First-principles data

[DFT (PBEsol)] Ba2MgS2Br2 in I4/mmm: hole mass (harmonic mean over directions) = 0.804 m_e, shear modulus (Hill average) = 18.97 GPa, Young's modulus (Hill average) = 49.14 GPa, elastic constant C11 = 79.37 GPa, elastic constant C12 = 24.06 GPa
[DFT-LDA] ScMoCr₄ in F4̄3m: density of states within about 0.2 eV of the Fermi level = 0.678 states/eV per atom
[HISS] ordered Zr₃Mo₀.₅W₁.₅ in Amm2 (remark: doubtful: this method may have relaxed the cell to another structure than the given one): density of states within about 0.2 eV of the Fermi level = 0.568 states/eV per atom
[MACE-MPA-0 (machine-learned potential)] VFeIrPt in Pmmm: bulk modulus = 252 GPa
[DFT (PBEsol)] ZrPtAl in P6̄2m: volume = 17 Å³/atom
[HSE06 hybrid DFT] La₂ZrScGe₂ in Immm, at 2 GPa: density of states within about 0.2 eV of the Fermi level = 0.945 states/eV per atom
[HSE12+SOC] η-AuSn₄ in Ccce: calculated band gap = 0.0 eV
[SCAN+rVV10] SrNi₂Al in R3̄m: volume = 19 Å³/atom
[r2SCAN meta-GGA] MnFe₂Pt₃ in P4/mmm (remark: not the ground state): density of states within about 0.2 eV of the Fermi level = 0.692 states/eV per atom, spin polarisation near the Fermi level = -64.98 %, elastic constant C11 = 170.7 GPa, elastic constant C12 = 249.7 GPa, elastic constant C13 = 132.9 GPa, elastic constant C33 = 344.1 GPa
[DFT (PBEsol)] InGaAlN3 in P3m1 (remark: doubtful): mean electronic relative permittivity = 6.798, mean lattice thermal conductivity at 300 K = 62.17 W/(m K), lattice thermal conductivity across the c axis at 300 K = 73.63 W/(m K), lattice thermal conductivity along the c axis at 300 K = 39.24 W/(m K), mean lattice thermal conductivity at 300 K with a single isotope of each element = 63.73 W/(m K), long-wavelength refractive index (mean over directions) = 2.607
[PET-OMAD-S (machine-learned potential)] TiSn₃C₄ in P3m1: shear modulus (Hill average) = 66.10 GPa, Young's modulus (Hill average) = 170.9 GPa, elastic constant C11 = 249.4 GPa, elastic constant C12 = 99.00 GPa, elastic constant C13 = 72.20 GPa, elastic constant C33 = 254.0 GPa
[HSE06+D3(BJ)] SbOBr in P4/nmm: volume = 19 Å³/atom
[DFT (PBEsol)] ordered Cs₀.₂Rb₀.₈Cl in Immm (remark: without LO-TO splitting): top optical phonon = 150 cm-1
[DFT (PBEsol)] ZnSe, sheared by +1.12% between the [110] and [001] axes: lowest optical phonon at the zone centre (negative if imaginary) = 208.8 cm⁻¹, mean lattice thermal conductivity at 300 K = 19.46 W/(m K), mean lattice thermal conductivity at 300 K with a single isotope of each element = 20.48 W/(m K); vs experiment: unstrained ZnSe (F-43m): thermal conductivity = 18 W/(m K) (300 K, CVD material)
[r2SCAN meta-GGA] ordered CuGaSeTe₀.₅S₀.₅ in C2: mean electron mass = 0.10 m_e
[DFT (PBEsol)] Mn₂Mo in Fmmm: net moment = 0.8 μB/atom
[MACE-MPA-0 (machine-learned potential)] MnPt2 in Immm (remark: not the ground state): bulk modulus = 189 GPa
[r2SCAN meta-GGA] La₂CoRh₂Ni in C2/m, ε = +1.6% along [010], all other strain components zero: mean distance to the nearest neighbour = 2.721 Å, shortest distance from Co to its first shell of neighbours = 2.569 Å, longest distance from Co to its first shell of neighbours = 2.651 Å
[MEAM (force field)] B2 CoFe in Pm3̄m, biaxial ε∥ = +2.4%, (110) plane: volume = 12 Å³/atom; vs experiment: unstrained CoFe (Pm-3m): volume = 11.66 Å³/atom (diffraction)
[HSE06 hybrid DFT] BeHgS2 in Cm, +1.5% biaxial strain in the (001) plane, other dimensions held: calculated band gap = 2.0 eV
[DFT (PBEsol)] PbTe in Pnma, using the TiTe cell parameters: mean distance to the nearest neighbour = 2.780 Å, mean distance from the Pb site to its 8 nearest neighbours = 2.875 Å
[r2SCAN meta-GGA] ordered Al₁.₅Ga₀.₅NP in Cmm2: volume = 15 Å³/atom
[HSEsol] ScAlB₄ in P6/mmm, 1/1 SL: calculated band gap = 0.0 eV
[HSE06+D3(BJ)] TeO₂ in Aea2: energy of formation = -0.6 eV/atom; vs experiment: TeO2 (P41212): formation enthalpy = -322.7 kJ/mol